First-principles data

1. hexagonal Zr$_3$Mo$_2$Ga$_4$ [P6$_3$/mcm], (10$\bar{1}$0) face: r²SCAN work function 4.8 eV
2. orthorhombic NbRh [Pmma]: r2SCAN+rVV10 volume 16 Å³/atom [experimental value: volume = 15.25 Å³/atom (diffraction)]
3. configuration 242480 of 2 Sn and 2 H on Si(001): our DFT code (PBEsol) energy from the start -0.63 eV
4. tetragonal Ta$_9$O$_{21}$(AsO$_4$) [I$\bar{4}$], (211) face: r²SCAN surface energy 1.4 J/m2
5. orthorhombic Er$_2$MgNi$_2$ [Cmmm]: GGA-PBEsol volume 20 Å³/atom
6. H|Ge1Si1|Cl at −1.5% strain with 17×10¹² holes per cm²: r²SCAN Stark shift of the gap 43 meV, capacitance-equivalent thickness 1.68 nm
7. Sr2MnTeO6 [P21/c]: r2SCAN+U density 5.78 g/cm³, energy above competing phases -39 meV/atom
8. threefold F beside Ge and Y in ZrO2 at Δμ(O) = −3.7 eV: VASP (PBEsol, Makov-Payne) (remark: Fermi level 2 eV below the conduction edge) formation energy 1.38 eV
9. tetragonal Pd$_5$AgTe$_2$ [I4/mmm], (001) face: RPBE adsorption energy of O by RPBE 2.23 eV, adsorption energy of OOH by RPBE 4.41 eV, adsorption energy of O less that of OOH by RPBE -2.18 eV
10. cubic ZrW [Pm$\bar{3}$m]: r2SCAN+rVV10 calculated band gap 0.0 eV
11. monoclinic AcThB$_2$C$_2$ [C2/m]: r²SCAN formation energy -0.4 eV/atom
12. triclinic Ca(PF$_6$)Cl [P$\bar{1}$]: r²SCAN formation energy -3.0 eV/atom
13. K-doped SnS (10^18.75 cm⁻³) grown at 480 °C with an anion share of 1: our DFT code (r2SCAN) log10 of the holes per cm³ 20.00, acceptor level 0.00141 eV, log10 of the compensating charge per cm³ 13.06, supersaturation -0.0503 eV
14. orthorhombic LiFeSnO$_4$ [Imma]: r2SCAN+U density 5.06 g/cm³, energy above competing phases 42 meV/atom [experimental value: LiFeSnO4 (ramsdellite, Pnma): density = 5.32 g/cm³ (powder, high-temperature form)]
15. trigonal LiPd$_2$H [P$\bar{3}$m1]: r²SCAN magnetic moment 0.0 μB/atom
16. monoclinic HgTi(AsO$_4$)$_2$ [C2/m]: r2SCAN+rVV10 magnetic moment 0.0 μB/atom
17. orthorhombic BaMgAg$_2$ [Cmcm]: r²SCAN calculated band gap 0.0 eV
18. cubic RhIrP [F$\bar{4}$3m], (110) face: RPBE adsorption energy of H by RPBE -0.40 eV, adsorption energy of S by RPBE -1.01 eV, adsorption energy of H less that of S by RPBE 0.61 eV
19. cubic Ca$_2$IrIn [Fm$\bar{3}$m], (100) face: GGA-PBE surface energy 0.3 J/m2
20. Cu: the Cu(100) surface with 2 Cu and 1 Si added, structure 8ec272: our DFT code (PBEsol) energy from the start -0.47 eV
21. W2AlB2 [P4/mbm]: r²SCAN volume 11 Å³/atom
22. tetragonal BaIrP [P4/nmm], (001) face: r²SCAN work function 2.7 eV
23. orthorhombic Ba$_2$OBr$_2$ [Ibam]: DD-r2SCANH with spin-orbit coupling excess of the least direct gap over the band gap by DD-r2SCANH 0.12 eV
24. Br/Ge$_1$Si$_2$/Br (ε = +2%, n$_e$ = 2.5×10¹³ cm⁻²): our DFT code (LDA, rigid bands) Stark shift of the gap 57 meV, gate voltage 0.894 V, capacitance-equivalent thickness 1.44 nm
25. tetragonal Cs$_2$SnBrF$_5$ [I4mm]: r2SCAN+rVV10 formation energy -2.8 eV/atom
26. ErNi₂Si₂ [I4/mmm]: r²SCAN formation energy -0.9 eV/atom
27. WS$_2$–WSe$_2$ alloy (30% WSe$_2$) doped with Nb to 10^20.55 cm⁻³ and grown at 1100 °C, anion share 0.8 and a hydrogen partial pressure of 10^0 bar: our DFT code (r2SCAN) (remark: hydrogen from H2 or its compound with the anion, whichever gives it the lower chemical potential) log10 of the holes per cm³ 20.55, acceptor level 0.101 eV, log10 of the solubility per cm³ 20.93, supersaturation -0.277 eV
28. WSe$_2$-based alloy (WS$_2$ fraction: 30%, dopant: Nb, doping level: 10^20.68/cm³, growth temp.: 650 °C, anion share: 0.7): VASP (PBEsol) log10 of the holes per cm³ 20.68, acceptor level 0.0881 eV, log10 of the solubility per cm³ 20.85, supersaturation -0.0917 eV
29. K6SbCl3 [Pmn21]: r2SCAN+rVV10 volume 37 Å³/atom
30. BaPt2Al2 [I4/mmm], (103) surface: r²SCAN surface energy 0.9 J/m2
31. triclinic AlMoReO$_8$ [P$\bar{1}$]: r²SCAN magnetic moment 0.0 μB/atom
32. Cl–Si(O)–Si–Br dimers at +0.9% strain: VASP (PBE, initial state) Si 2p shift of the right atom 0.45 eV